Calculated properties

Pb3ZrTi2O9 in Pm, Tl substituting for Pb (8-fold site), 1 in 6
functional: r2SCAN
calculated widest band gap in the vicinity of the Fermi level: 2.044 eV
calculated energy separation between the highest filled and lowest empty states: 0.000 eV

ferroelectric lithium metatantalate, substitutional Ru on the Ta site, 1/8 substitution
functional: HSE06@PBE
remark: doubtful
calculated widest band gap in the vicinity of the Fermi level: 2.551 eV
observed: undoped LiTaO3 (R3c): band gap = 4.7 eV

Zn3CdSe4 in #215, substitutional In on the Cd site, 1/4 substitution
functional: PBE
calculated widest band gap in the vicinity of the Fermi level: 0.768 eV
calculated energy separation between the highest filled and lowest empty states: 0.000 eV
observed: Zn3CdSe4 (alloy, F-43m): band gap = 2.46 eV (film, 15 K, photoluminescence)

GeSiS4 in #82
functional: PBE
calculated widest band gap in the vicinity of the Fermi level: 2.287 eV
calculated energy separation between the highest filled and lowest empty states: 2.287 eV

matlockite (PbFCl), substitutional In on the Pb site, 25% In doping, -1.5% biaxial strain in the (001) plane
functional: PBE
calculated widest band gap in the vicinity of the Fermi level: 1.207 eV
calculated energy separation between the highest filled and lowest empty states: 0.000 eV
observed: undoped PbFCl (P4/nmm): optical gap = 4.59 eV (single crystal, transmission edge)

LaYAl2O6 in #44, substitutional Pb on the Al site, 1/8 substitution
functional: RPBE
calculated widest band gap in the vicinity of the Fermi level: 1.869 eV
calculated energy separation between the highest filled and lowest empty states: 0.190 eV

trisodium antimonate in #218
functional: PBE0@PBE
calculated widest band gap in the vicinity of the Fermi level: 4.852 eV
calculated energy separation between the highest filled and lowest empty states: 4.852 eV

zirconium(IV) oxide in #68, at a (110) biaxial strain of +2%
functional: LDA
calculated widest band gap in the vicinity of the Fermi level: 3.918 eV
calculated energy separation between the highest filled and lowest empty states: 3.918 eV
observed: unstrained ZrO2 (phase not stated): band gap = 5.8 eV (indirect)